Simulation summary

At the HSE06 hybrid DFT level, Sr2ZrTiO6 in P4/mmm shows a calculated electronic band gap of 3.81 eV.

At the GGA-PBE level, a (010)-oriented surface of MgCd3S2Se2 in Cm, monoclinic (film 8.4 angstroms in thickness) shows a calculated electronic band gap of 1.92 eV.

According to r2SCAN meta-GGA, a (11-20)-oriented surface of InAlPAs in R3m, rhombohedral (film 12.4 angstroms in thickness) has an electron affinity of 4.00 eV.

At the GGA-PBE level, a (010)-oriented surface of Ga5As3Sb2 in Cm, monoclinic (film 4.2 angstroms in thickness) shows an average distance from each atom to its closest neighbor of 2.489 angstrom, a height difference between the highest and lowest nuclei in the film of 3.090 angstrom and a shortest nearest-neighbor distance of 2.441 angstrom.

According to GGA-PBEsol, MgMn6Sn6 in P6/mmm, hexagonal has a magnetic moment per atom of 1.02 μB per atom.

At the PBE+U level, titanium substituting for vanadium in MnVO4 in Cmmm, orthorhombic (25% Ti substitution) shows a total magnetization of the cell of 15 Bohr magnetons and a largest local spin magnetic moment μ_spin of 3.155 Bohr magnetons.

According to r2SCAN meta-GGA, a (11-20)-oriented surface of GaAl3PAs3 in R3m, rhombohedral (film 10.0 angstroms in thickness) has an electron affinity of 4.44 eV.

At the PBE+D3(BJ) level, Bi2O3 in R-3c, rhombohedral shows a calculated electronic band gap of 2.06 eV. As measured, Bi2O3 (cubic) has a band gap of 2.9 eV (300 K, approximate).

At the r2SCAN meta-GGA level, Al5As2PSb2 in C2, monoclinic shows a calculated electronic band gap of 1.56 eV.

At the GGA-PBEsol level, a (100)-oriented surface of CsFe2SiAs in I4mm, tetragonal (film 3.7 angstroms in thickness) shows an average distance from each atom to its closest neighbor of 2.521 angstrom, a height difference between the highest and lowest nuclei in the film of 3.243 angstrom and a shortest nearest-neighbor distance of 2.218 angstrom.

According to DFT-LDA, a (100)-oriented surface of TaSiAs in P4/nmm, tetragonal (film 10.4 angstroms in thickness) (remark: doubtful: it includes the strain energy of another functional's geometry) has a surface energy σ of 2.20 J m-2.

According to GGA-PBE, Ga5Al3N3Sb3As2 in P3m1, trigonal (remark: doubtful: it includes the strain energy of another functional's geometry) has a mixing enthalpy with respect to P3m1 Ga5Al3N3As5 and P3m1 Ga5Al3N3Sb5 of 9.563 meV atom⁻¹.

At the PBE+D3(BJ) level, a (110)-oriented surface of In2PAs in I-42d, tetragonal (film 4.2 angstroms in thickness) shows an electron affinity of 3.43 eV.

At the r2SCAN meta-GGA level, LaTh2Ir3Cd3 in Amm2 shows a calculated density of 12.37 g/cm³, an average distance from each atom to its closest neighbor of 2.872 angstrom, a lattice constant a of 4.072 angstrom, a cell parameter along the b axis of 13.32 angstrom, a cell parameter along the c axis of 7.513 angstrom and a mean interatomic distance between thorium and its 11 nearest neighbouring atoms of 3.226 angstrom.

According to r2SCAN+D4, Ag3Sb in Pmmn, orthorhombic (remark: doubtful: it includes the strain energy of another functional's geometry) has a formation enthalpy of 0.04 eV per atom. As measured, it has a formation enthalpy of 0.841 kJ/mol (extrapolated from 350–500 K, at 298 K, by a solid-state galvanic cell).

According to GGA-PBE, a (110)-oriented surface of SrHfZn2 in P4/mmm, tetragonal (film 7.4 angstroms in thickness) has a surface energy σ of 0.78 J m-2.